Calculated properties

DD-RSH-CAM predicts that Mg6GeO8 in Fm-3m has a calculated band gap of 8.42 eV.
MACE-MPA-0 (machine-learned potential) gives Ba3Sc2O7 in #139 a shear modulus (Hill average) of 39.52 GPa, a Young's modulus (Hill average) of 104.0 GPa, an elastic constant C11 of 181.9 GPa, an elastic constant C12 of 60.40 GPa, an elastic constant C13 of 55.21 GPa and an elastic constant C33 of 147.1 GPa.
r2SCAN gives PbCrF6 in #166 (remark: doubtful: the run may have ended in a false, metastable or unconverged electronic or spin state) a density of states within about 0.2 eV of the Fermi level of 0.646 states/eV per atom.
PBEsol gives InMnGaF6 in #149 ((0001)-plane biaxial strain: +3%) a volume of 16.6 Å³/atom.
PET-OMat-S (machine-learned potential) predicts that Mn2CdZnO4 in I-42m (remark: not the ground state) has a bulk modulus of 106 GPa.
LDA gives Ca7Be in #187 a density of states within about 0.4 eV of the Fermi level of 1.259 states/eV per atom.
PBEsol gives InAlAsSb in P2221 a calculated smallest direct gap of 0.151 eV.
PBEsol+DMFT predicts that delta′-niobium(III) nitride in #194 has a calculated band gap of 0.00 eV. When NbN (Fm-3m) is measured, the band gap is 0 eV (a metal, no gap).